Simulation summary

At the PBEsol level, MoIr₃ in P6₃/mmc, #194 (remark: without LO-TO splitting) shows a highest optical phonon frequency at Γ of 223 cm-1. According to PBEsol, ScCu₄Ga in F-43m, #216 (remark: without LO-TO splitting) has a highest optical phonon frequency at Γ of 350 cm-1. When Sb2O3 (Pccn) is measured, the highest zone-centre phonon is 683 cm⁻¹ (by Raman scattering). According to HSE06+D3(BJ), Sb₂O₃ in P2₁/c, #14 (remark: without LO-TO splitting) has a highest optical phonon frequency at Γ of 687 cm-1. At the PBEsol level, PtS in P4₂/m, #84 (-4.5% uniaxial deformation along [110]) (remark: without LO-TO splitting) shows a highest optical phonon frequency at Γ of 448 cm-1.